Computed values

crystal & space group & case & method & remark & result & measured \\
\hline
6H-SiC & P63mc & - & GGA-PBE & - & calculated maximum bandgap in the neighbourhood of the Fermi energy 2.033 eV; calculated electronic gap between occupied and empty levels 2.033 eV & band gap 3.0 eV (6H, 300 K) \\
InGa2AlP4 & R3m, rhombohedral & - & GGA-PBEsol & - & calculated maximum bandgap in the neighbourhood of the Fermi energy 1.223 eV; calculated electronic gap between occupied and empty levels 1.223 eV & - \\
2H-MoS2 & P6_3/mmc, hexagonal & - & PBE+D3(BJ) & - & calculated maximum bandgap in the neighbourhood of the Fermi energy 0.754 eV; calculated electronic gap between occupied and empty levels 0.754 eV & - \\
GaAl5N6 & Cm, monoclinic & - & GGA-PBE & - & calculated maximum bandgap in the neighbourhood of the Fermi energy 3.595 eV; calculated electronic gap between occupied and empty levels 3.595 eV & - \\
In3Al2P5 & Imm2, orthorhombic & neutral phosphorus-site vacancy (VP) (site 1 of 3), supercell of 30 atoms & GGA-PBEsol & doubtful: the moment doesn't fit the electron count, so bands are partly filled on this k-mesh & calculated maximum bandgap in the neighbourhood of the Fermi energy 0.789 eV; calculated electronic gap between occupied and empty levels 0.000 eV & In3Al2P5 (alloy, P63mc): band gap 2.23 eV (nanostructure, 300 K, photoluminescence) \\
CdZnO2 & P-4m2, tetragonal & substitutional magnesium on the zinc site (MgZn), substituted fraction x = 1/8 & B3LYP & - & calculated maximum bandgap in the neighbourhood of the Fermi energy 1.950 eV; calculated electronic gap between occupied and empty levels 1.950 eV & - \\
LuNaSSe & I41md & - & PBE+rVV10L & - & calculated maximum bandgap in the neighbourhood of the Fermi energy 1.856 eV; calculated electronic gap between occupied and empty levels 1.856 eV & - \\
Na3PSe4 & P-42_1c, tetragonal & substitutional antimony on the phosphorus site (SbP), substituted fraction x = 1/4 & AM05 & - & calculated maximum bandgap in the neighbourhood of the Fermi energy 0.988 eV; calculated electronic gap between occupied and empty levels 0.988 eV & - \\
LiCH3S3 & Pna2_1, orthorhombic & neutral carbon-site vacancy (VC), supercell of 64 atoms & HSE03 & - & calculated maximum bandgap in the neighbourhood of the Fermi energy 2.511 eV; calculated electronic gap between occupied and empty levels 2.511 eV & - \\
HfTi3O8 & Cm, monoclinic & - & GGA-PBE & - & calculated maximum bandgap in the neighbourhood of the Fermi energy 2.336 eV; calculated electronic gap between occupied and empty levels 2.336 eV & - \\
CdPtF6 & R-3, rhombohedral & - & GGA-PBE & - & calculated maximum bandgap in the neighbourhood of the Fermi energy 2.235 eV; calculated electronic gap between occupied and empty levels 2.235 eV & - \\
MoSSe & - & substitutional arsenic on the sulfur site (AsS) in a sheet, 14.3% As-doped & GGA-PBEsol & doubtful: the moment doesn't fit the electron count, so bands are partly filled on this k-mesh & calculated maximum bandgap in the neighbourhood of the Fermi energy 1.600 eV; calculated electronic gap between occupied and empty levels 0.000 eV & - \\
W2Mo2S7Se & Cm, monoclinic & neutral selenium antisite on the tungsten site (SeW) (next to 6 S), supercell of 24 atoms & PBE+D3(BJ) & - & calculated maximum bandgap in the neighbourhood of the Fermi energy 0.468 eV; calculated electronic gap between occupied and empty levels 0.064 eV & - \\
Se5S & C2, monoclinic & - & PBE+D3(BJ) & - & calculated maximum bandgap in the neighbourhood of the Fermi energy 0.667 eV; calculated electronic gap between occupied and empty levels 0.667 eV & - \\
InPS4 & C2, monoclinic & with +0.75% equibiaxial strain applied parallel to (100) & HSE06@PBE & - & calculated maximum bandgap in the neighbourhood of the Fermi energy 3.337 eV; calculated electronic gap between occupied and empty levels 3.337 eV & unstrained InPS4 (I-4): band gap 3.44 eV \\
BaSi6N8 & Imm2, orthorhombic & substitutional carbon on the nitrogen site (CN) (site 1 of 3), 12.5% C-doped & GGA-PBE & - & calculated maximum bandgap in the neighbourhood of the Fermi energy 1.996 eV; calculated electronic gap between occupied and empty levels 0.351 eV & - \\
InGa3N4 & P3m1, trigonal & substitutional cadmium on the gallium site (CdGa) (site 1 of 3), substituted fraction x = 1/12 & PBEsol+D3 & - & calculated maximum bandgap in the neighbourhood of the Fermi energy 0.619 eV; calculated electronic gap between occupied and empty levels 0.000 eV & In0.25Ga0.75N (alloy, wurtzite, P63mc): band gap 2.71 eV (film, spectroscopic ellipsometry) \\
chalcopyrite NaPN2 & - & - & GGA-PBE & - & calculated maximum bandgap in the neighbourhood of the Fermi energy 4.689 eV; calculated electronic gap between occupied and empty levels 4.689 eV & - \\
GeCrTe3 & - & substitutional vanadium on the chromium site in a sheet, 25% V-doped & HSE & doubtful & calculated maximum bandgap in the neighbourhood of the Fermi energy 1.014 eV & - \\
Ta3NbO10 & Pm, monoclinic & neutral oxygen-site vacancy (VO) (site 2 of 10), supercell of 28 atoms & LDA & doubtful: the moment doesn't fit the electron count, so bands are partly filled on this k-mesh & calculated maximum bandgap in the neighbourhood of the Fermi energy 2.006 eV; calculated electronic gap between occupied and empty levels 0.000 eV & - \\
In2AlGaP3As & Amm2, orthorhombic & - & HSE & - & calculated maximum bandgap in the neighbourhood of the Fermi energy 1.564 eV; calculated electronic gap between occupied and empty levels 1.564 eV & - \\
In2GaAlO6 & P-6m2, hexagonal & - & HSE06@PBE & - & calculated maximum bandgap in the neighbourhood of the Fermi energy 3.521 eV; calculated electronic gap between occupied and empty levels 3.521 eV & - \\
Ga3AlS6 & R3 & Sn substituting for Ga (site 2 of 3), 1 in 9 & HSE06+D3(BJ) & doubtful & calculated maximum bandgap in the neighbourhood of the Fermi energy 1.388 eV; net spin magnetization integrated over the cell 0.498 μ_B; largest atomic spin magnetic moment 0.142 μ_B & - \\
willemite-II Si3N4 & - & substitutional antimony on the silicon site (SbSi), 8.33% Sb-doped & HSE & - & calculated maximum bandgap in the neighbourhood of the Fermi energy 1.874 eV; calculated electronic gap between occupied and empty levels 0.766 eV; largest atomic spin magnetic moment 0.182 μ_B & undoped Si3N4 (amorphous): band gap 5.0 eV (stoichiometric) \\
Mg2SiGeO6 & R3, rhombohedral & substitutional indium on the silicon site (InSi), substituted fraction x = 1/4 & HSE & - & calculated maximum bandgap in the neighbourhood of the Fermi energy 5.387 eV; calculated electronic gap between occupied and empty levels 0.000 eV; net spin magnetization integrated over the cell 1 μ_B; largest atomic spin magnetic moment 0.097 μ_B & - \\
HfTiS4 & P-3m1, trigonal & - & HSE & - & calculated maximum bandgap in the neighbourhood of the Fermi energy 1.081 eV; calculated electronic gap between occupied and empty levels 1.081 eV & - \\
Ga2AlAs3 & Imm2, orthorhombic & substitutional tin on the arsenic site (SnAs) (next to 1 Al and 3 Ga), +0.75% biaxial strain in the (001) plane, 1/15 doping & GGA-PBE & - & calculated maximum bandgap in the neighbourhood of the Fermi energy 0.631 eV; calculated electronic gap between occupied and empty levels 0.000 eV & - \\
In2SeS2 & Cc, monoclinic & substitutional chlorine on the selenium site (ClSe), 25% Cl-doped & HSE03 & doubtful: the moment doesn't fit the electron count, so bands are partly filled on this k-mesh & calculated maximum bandgap in the neighbourhood of the Fermi energy 1.577 eV; calculated electronic gap between occupied and empty levels 0.000 eV; net spin magnetization integrated over the cell 0.750 μ_B; largest atomic spin magnetic moment 0.178 μ_B & - \\
CdZnTe2 & P3m1, trigonal & substitutional indium on the cadmium site (InCd) (site 3 of 3), substituted fraction x = 1/9 & GGA-PBE & - & calculated maximum bandgap in the neighbourhood of the Fermi energy 0.679 eV; calculated electronic gap between occupied and empty levels 0.000 eV & - \\
WSSe & P-3m1, trigonal & - & GGA-PBEsol & - & calculated maximum bandgap in the neighbourhood of the Fermi energy 0.676 eV; calculated electronic gap between occupied and empty levels 0.676 eV & WSSe (P3m1): optical gap 1.9 eV (film, 1 layer, 0 K, photoluminescence) \\
BiTe & P-3m1 & neutral Bi vacancy (site 1 of 3), 36-atom cell & PBE+D3(BJ) & - & calculated maximum bandgap in the neighbourhood of the Fermi energy 0.287 eV; calculated electronic gap between occupied and empty levels 0.000 eV & - \\
WMoS2Te2 & P3m1, trigonal & substitutional chlorine on the sulfur site (ClS) (next to 3 Mo), substituted fraction x = 1/8 & HSEsol & - & calculated maximum bandgap in the neighbourhood of the Fermi energy 0.271 eV; calculated electronic gap between occupied and empty levels 0.000 eV; net spin magnetization integrated over the cell 1 μ_B; largest atomic spin magnetic moment 0.340 μ_B & - \\